DFT results

* orthorhombic lanthanum dititanate (Cmc21), +3% biaxial strain in the (001) plane: PET-MAD-S 1.6 (machine-learned potential) volume 13.1 Å³ per atom; vs measured: unstrained La2Ti2O7 (P21): volume 12.65 Å³/atom (diffraction)
* rhombohedral Sn2PbSi (R3m): r2SCAN+rVV10 volume 32.5 Å³ per atom
* RbCdCoF6 (Imma): PBE+U volume 16.4 Å³ per atom
* CoPd3SiGe3 (Pm): AM05 volume 14.7 Å³ per atom
* tetragonal lanthanum nickel borocarbide (I4/mmm): PET-OMat-S (machine-learned potential) volume 11.7 Å³ per atom
* tetragonal ordered Mg0.5Zn0.5Te (P4/mmm): SevenNet-0 (machine-learned potential) volume 25.5 Å³ per atom
* Ta5NbRu6 (C2/m): PBEsol volume 15.5 Å³ per atom
* monoclinic ScAl3O6 (Cm): r2SCAN volume 10.3 Å³ per atom